{"compound": "Mn2FeTe3", "space_group": "R32, rhombohedral", "system": "biaxial ε∥ = -2.25%, (0001) plane", "method": "r2SCAN", "calculated band gap [eV]": 0.0}
{"compound": "CrB-type YGe", "space_group": "Cmcm", "method": "PBE", "calculated band gap [eV]": 0.0, "expt.": "band gap 0 eV (metallic, no gap)"}
{"compound": "Ti6GaBSb", "space_group": "P-6, hexagonal", "system": "under uniaxial strain of -1% in the [0001] direction", "method": "LDA", "calculated band gap [eV]": 0.0}
{"compound": "YSc2InN4", "space_group": "I4/mmm, tetragonal", "system": "under +6.75% shear between [110] and [001]", "method": "HSEsol", "calculated band gap [eV]": 1.5}
{"compound": "AlTaO4", "space_group": "Pc", "method": "LDA", "calculated band gap [eV]": 3.2}
{"compound": "SiC2O6", "space_group": "C222", "method": "HSE06", "calculated band gap [eV]": 8.7}
{"compound": "luzonite-type In0.75Ga0.25As", "space_group": "P-43m, cubic", "system": "biaxial ε∥ = +1.5%, (001) plane", "method": "PBE", "calculated band gap [eV]": 0.0, "expt.": "unstrained In0.75Ga0.25As (alloy, F-43m): band gap 0.57 eV (12 K, band-to-band photoluminescence peak)"}
{"compound": "ordered In0.5Ga0.5N", "space_group": "P3m1, trigonal", "method": "GW (G₀W₀@PBE)", "calculated band gap [eV]": 0.8, "expt.": "In0.5Ga0.5N (alloy, wurtzite, P63mc): band gap 1.75 eV (film, 295 K, optical absorption)"}
{"compound": "Sn2HfGeN4", "space_group": "Cm, monoclinic", "method": "PBE", "calculated band gap [eV]": 1.3}
{"compound": "hexagonal La2O3", "space_group": "P-3m1", "system": "+3% biaxial strain in the (0001) plane, other dimensions held", "method": "HSE06@PBE", "calculated band gap [eV]": 5.5, "expt.": "unstrained La2O3 (P-3m1): band gap 6.0 eV (indirect, approximate)"}
{"compound": "YZn5", "space_group": "P6/mmm, hexagonal", "system": "using the YNi5 cell parameters", "method": "r2SCAN", "calculated band gap [eV]": 0.0}
{"compound": "MgTiO3", "space_group": "P4mm", "system": "at 5 GPa", "method": "HSE06", "calculated band gap [eV]": 4.6, "expt.": "MgTiO3 (geikielite, R-3) at ambient pressure: band gap 3.7 eV"}